Computed values

CeH2P2O6 (P-3m1), atomically thin sheet, 3-layer by r2SCAN+D3(BJ) → cleavage energy 0.3 J/m²
hexagonal TaSi2 by LDA → density of states within about 0.4 eV of the Fermi level 0.303 states/eV per atom
MgAg2SnTe4 (I-4), Ga-for-Sn substitution, 1 of 5 replaced by r2SCAN+SOC (remark: doubtful: it includes the strain energy of another functional's geometry) → substitution energy -0.2 eV
PdFeOTe (P4/nmm), (101)-oriented surface, 3.5 Å thick film by HISS (remark: doubtful: the cells may differ in a second way, such as a distortion that only some of them made, so their differences needn't come from the stated change) → largest spin moment on one atom 3.239 μB
La6Ru2Zn (C2/m), Ga-for-Zn substitution, 1 of 4 replaced by PBEsol → substitution energy -0.6 eV
Sc8Ge3BiTe4 (R-3m), neutral antisite Ge on the Te sublattice (site 2 of 2), 32 atoms/cell by r2SCAN → density of states within about 0.4 eV of the Fermi level 0.203 states/eV per atom
TaIr5 (Cmmm), neutral vacancy on the Ir sublattice (site 2 of 3), 36 atoms/cell by r2SCAN+SOC → density of states within about 0.4 eV of the Fermi level 0.684 states/eV per atom
K2MnSe2 (Ibam) by HSE06 (remark: not the ground state) → calculated widest gap near the Fermi level 2.639 eV, calculated gap between filled and empty levels 2.639 eV, largest spin moment on one atom 4.468 μB
Mo3Ni (Pm-3n), neutral vacancy on the Mo sublattice, 32 atoms/cell by r2SCAN → density of states within about 0.4 eV of the Fermi level 1.034 states/eV per atom
pyrite-type PbO2, (001)-oriented surface, 10.8 Å thick film by PBEsol → surface energy 1.0 J/m²
W4MoS6Te4, Br-for-S substitution (site 2 of 6) in a sheet, 1 of 18 replaced by HSE06 (remark: doubtful) → electron affinity 3.6 eV
chalcopyrite AgAlS2 (I-42d), Ti substituting for Al, 1 in 8 by HSE06 (remark: doubtful) → calculated widest gap near the Fermi level 2.194 eV; vs measured: undoped AgAlS2 (I-42d): band gap 3.13 eV (single crystal, room-temperature gap)
Li2PtBr6 (P-31m) by mBEEF → calculated band gap 2.2 eV
CsRb2Au3SbAs (R3m) by PBEsol → longitudinal speed of sound in a polycrystal 2.109 km/s, transverse speed of sound in a polycrystal 1.108 km/s, elastic Debye temperature 116.8 K
NaInSe2 (R-3m), (11-20) surface, 4.0 Å film by LAK (remark: doubtful: it includes the strain energy of another functional's geometry) → surface energy 0.2 J/m²
SrMg2Rh2 (I4/mmm), Ca-for-Mg substitution, with 10% calcium by r2SCAN → lattice constant a 4.380 Å, lattice constant c 11.17 Å, mean distance from the doped site to its 4 nearest neighbours 2.779 Å, change in volume per atom 2.158 %